F$_{6}$SnV (space group R$\bar{3}$, no. 148) was studied in r²SCAN+U, where its formation energy equals -2.86 eV/atom.

In experiments on Na2B6O10 (phase not stated), the formation enthalpy is -4580.6 kJ/mol, or -2.6375 eV/atom. sodium triborate (space group Cc, no. 9) (spin-restricted) was studied in DFT (PBE), where its formation energy equals -2.35 eV/atom.

Experimentally, Li2SeO4·H2O (P21) has a formation enthalpy of -1419 kJ/mol for Li2H2SeO5 (298.15 K, National Bureau of Standards evaluation of thermochemical measurements). Within r²SCAN+rVV10, Li2SeO4·H2O (space group P21) is found to have a formation energy of -1.44 eV/atom.

Within r²SCAN+U, Br$_{2}$Ca$_{3}$Fe$_{2}$O$_{5}$ (space group Imm2, no. 44) is found to have a formation energy of -2.40 eV/atom.

Within r2SCAN meta-GGA, Lu3HgN (space group Pm-3m) is found to have a formation energy of -1.10 eV/atom.

Measurements on Cs2O2 (Immm) find a formation enthalpy of -120.5 kcal/mol. Within r2SCAN meta-GGA, cesium peroxide (space group Cmce, no. 64) is found to have a formation energy of -1.13 eV/atom.

Within r2SCAN meta-GGA, GeLiY (space group P$\bar{6}$2m, no. 189) (spin-restricted) is found to have a formation energy of -0.82 eV/atom.

Co$_{3}$Li$_{7}$O$_{10}$ (space group C2/m, no. 12) was studied in r²SCAN+U, where its formation energy equals -1.60 eV/atom.

Within DFT (PBE), Mn3Ga2Al (space group Cmmm) is found to have a formation energy of -0.15 eV/atom.

Within r2SCAN meta-GGA, AsLuNi (space group P6$_{3}$/mmc, no. 194) is found to have a formation energy of -1.08 eV/atom.

Within r²SCAN+D4, lutetium hydroxide (space group P1, no. 1) is found to have a formation energy of -2.06 eV/atom.

Cu$_{4}$O$_{10}$Rh$_{5}$ (space group C2/m, no. 12) was studied in r2SCAN meta-GGA, where its formation energy equals -0.79 eV/atom.